{"formula": "orthorhombic CaGe2O5", "xc": "EV93", "theoretical widest gap in the density of states around EF [eV]": 3.536, "theoretical energy separation between the highest filled and lowest empty states [eV]": 3.536}
{"formula": "hexagonal diamond silicon", "sg": "#194", "xc": "r²SCAN", "cell parameter a [Å]": 3.829, "c [Å]": 6.337, "density ρ [g/cm3]": 2.318, "average nearest-neighbor distance [Å]": 2.351, "mean interatomic distance between silicon and its 4 nearest neighbouring atoms [Å]": 2.355, "measured": "a = 3.8, c = 6.28 Å (δ, hP4, metastable, decompressed from β-Si); Si (α): density = 2.33 g/cm³ (298 K)"}
{"formula": "NdTe3", "sg": "Cmcm", "case": "sheet, 1 layer", "xc": "r2SCAN+D3(BJ)", "remark": "doubtful", "work function Φ [eV]": 5.16}
{"formula": "hexagonal YCu3Al2", "sg": "#191", "case": "neutral Y_Al defect, simulation box of 54 atoms", "xc": "r²SCAN", "near-Fermi-level density of states (DOS, window half-width ≈ 0.4 eV) [states/eV per atom]": 0.400}
{"formula": "FrK2NbO4", "sg": "I-42m", "case": "(100) surface, 9.7 Å film", "xc": "HSE06", "surface formation energy [J/m^2]": 0.36}
{"formula": "WMn2Si", "sg": "Cmmm", "xc": "r²SCAN", "cell parameter a [Å]": 5.696, "cell length b [Å]": 5.697, "c [Å]": 2.942, "density ρ [g/cm3]": 11.19, "average nearest-neighbor distance [Å]": 2.494, "mean interatomic distance between tungsten and its 8 nearest neighbouring atoms [Å]": 2.494}
{"formula": "triclinic Na2Ge3P3", "sg": "#2", "case": "Sn_P defect (site 3 of 3), 1 of 18 replaced", "xc": "r²SCAN", "theoretical widest gap in the density of states around EF [eV]": 1.014, "theoretical energy separation between the highest filled and lowest empty states [eV]": 0.000}
{"formula": "MoReSe4", "sg": "Pmmn", "case": "sheet, 4 layers", "xc": "HSE06+D3(BJ)", "near-Fermi-level density of states (DOS, window half-width ≈ 0.2 eV) [states/eV per atom]": 0.355}
{"formula": "orthorhombic Ti2ZnO(001) slab", "sg": "#63", "case": "8.2-Å-thick slab", "xc": "HSE06", "work function Φ [eV]": 3.68}
{"formula": "KTaO3", "sg": "Pm-3m", "case": "Cs substituting for K, 25% Cs", "xc": "GLLB-SC", "theoretical widest gap in the density of states around EF [eV]": 4.329, "theoretical energy separation between the highest filled and lowest empty states [eV]": 4.329, "measured": "undoped KTaO3 (Pm-3m): band gap = 3.6 eV (powder, diffuse reflectance absorption spectroscopy)"}
{"formula": "tetragonal ordered Cs1.5K0.5S", "sg": "#115", "xc": "HSE06", "theoretical widest gap in the density of states around EF [eV]": 2.799, "theoretical energy separation between the highest filled and lowest empty states [eV]": 2.799}
{"formula": "cubic LaHg2Tl", "sg": "#225", "case": "neutral V_Tl defect, 32-atom supercell, referenced to the pure elements", "xc": "r²SCAN", "formation energy [eV]": 0.75}